First-principles data

With r2SCAN meta-GGA, we obtain for SnGeSi7C3 in Cm (-1.5% biaxial strain in the (001) plane) a mean atomic volume of 15.4 Å³/atom. With MACE-MPA-0 (machine-learned potential), we obtain for AgO₂Sc in P3m1, #156 a mean atomic volume of 13.6 Å³/atom. Calculations on CuS₂Sc in P4̄m2, #115 with HSE06+BSE yield a reflectance (589 nm) of 27.23 % and a RI at 589 nm of 3.182. Calculations on AgBaBi in P6₃/mmc, #194 (+1.5% biaxial strain in the (11-20) plane) with DFT (PBEsol) yield a mean atomic volume of 32.6 Å³/atom. Experimentally, unstrained AgBaBi (P63/mmc) has a volume of 32.39 Å³/atom (diffraction). Calculations on C₅NbSi₃Ti in P3m1, #156 with MACE-MPA-0 (machine-learned potential) yield an arithmetic mean of the Voigt and Reuss shear moduli of 72.45 GPa, a Young's modulus (Voigt–Reuss–Hill average) of 192.8 GPa, an elastic modulus C11 of 323.4 GPa, an elastic modulus C12 of 127.7 GPa, an elastic modulus C13 of 108.4 GPa and an elastic modulus C33 of 368.0 GPa. With optB86b-vdW, we obtain for TiMnIrPd in P42/mmc (remark: doubtful: it includes the strain energy of another functional's geometry) an E_f of -0.49 eV per atom. Calculations on Sr2CdSb2 in Cmc21 with WC yield an E_f of -0.91 eV per atom. With r2SCAN meta-GGA, we obtain for LaMnNP in P4/nmm (spins alternating (001) planes) a DOS near E_F (about ±0.4 eV) of 0.190 states/eV per atom, a highest spin moment of any atom of 2.010 μB and an energy difference ΔE with respect to the ferromagnetically initialised state of 2.95 meV per Mn atom. Calculations on tetragonal BiBrO in P4/nmm, #129 (-1.5% biaxial strain in the (001) plane) with GW (G0W0 from PBE) yield a computed band gap of 3.36 eV. When unstrained BiBrO (matlockite, P4/nmm) is measured, the band gap is 2.7 eV (indirect, approximate value). With WC, we obtain for a sheet of VOCl a WF of 5.29 eV. Calculations on N₃TaZn₂ in C2/m, #12 with SevenNet-0 (machine-learned potential) (remark: without LO-TO splitting) yield a top zone-centre optical mode of 655 1/cm. With r2SCAN meta-GGA, we obtain for GeIr in C2/m, #12 (remark: without LO-TO splitting) a top zone-centre optical mode of 294 1/cm.